Formula, Symmetry, System, Functional, Remark, Calculated band-gap energy [eV], experiment
Pb4Cd2Se5Te, P-3m1, -, HSE06 hybrid DFT, -, 0.8, -
BaCaPt2Ga2 intermetallic, P-3m1, "(11-20) surface, slab thickness = 6.6 Å", r2SCAN meta-GGA, -, 0.0, -
KZrF5 (potassium zirconium fluoride), Immm, "(001) surface, slab thickness = 9.1 Å", GW (G0W0 from r2SCAN), -, 11.3, -
NbTi2SiC4, Pm, -, HSE06 hybrid DFT, -, 0.0, -
RuPt2Ni2Al5 intermetallic, P4mm, "(110) surface, slab thickness = 8.5 Å", HSE06 hybrid DFT, -, 0.0, -
CoAu2Sn4 intermetallic, P-1, -, optB88-vdW, -, 0.0, -
Cs2AgCuO4 (cesium silver copper oxide), Amm2, "(010) surface, slab thickness = 7.8 Å", HSE06 hybrid DFT, -, 2.5, -
SrIn2O4 (strontium indium oxide), P21/m, -, evGW0@PBEsol, -, 3.6, "SrIn2O4 (tunnel structure, Pnma): band gap 3.6 eV"
CaPtSi (calcium platinum silicide), Pnma, -, HSE12, -, 0.0, -
Zr2Al3 intermetallic, P4/m, "(110) surface, slab thickness = 4.7 Å", HSE06 hybrid DFT, -, 0.0, -
Au5Ag4Zn intermetallic, P4/mmm, -, r2SCAN meta-GGA, -, 0.0, -
Ta2VFe intermetallic, Fm-3m, "(110) surface, slab thickness = 4.3 Å", DFT (PBEsol), -, 0.0, -
Mn5Fe3Co4Sn2Si2, I-42m, -, HSE06 hybrid DFT, doubtful: the cell isn't fully relaxed, 0.0, -
MoPAs, Cmc21, -, DFT-LDA, -, 0.0, -
InSnSb (indium tin antimonide), R3m, -, HSE06 hybrid DFT, -, 0.0, -
Mg3CdZn2S6 (magnesium cadmium zinc sulfide), Cm, -, HSE06 hybrid DFT, -, 3.1, -
HfZr5Fe8In2 intermetallic, C2/m, -, HSE06 hybrid DFT, -, 0.0, -
Ba2SiSe3S, P21, -, revM11, -, 8.1, -
Mg4LaIr2, P42/mnm, "(001) surface, 10.0 Å film", HSE06 hybrid DFT, -, 0.0, -
Nb6WPd intermetallic, I4/mmm, "(100) surface, slab thickness = 9.2 Å", HSE06 hybrid DFT, -, 0.0, -
Zr2ZnAl intermetallic, I4/mmm, "(100) surface, slab thickness = 6.4 Å", HSE06 hybrid DFT, -, 0.0, -
GeSiC3, Imm2, -, MS2, -, 0.0, -
La5P4As, Immm, -, HSE06 hybrid DFT, doubtful: the gap is so narrow that the bands may be crossed or inverted, 0.1, -
SnGeS3, P21/c, "two-dimensional crystal, layer number N = 1", r2SCAN+rVV10, -, 2.3, bulk SnGeS3 (P21/c): band gap 2.23 eV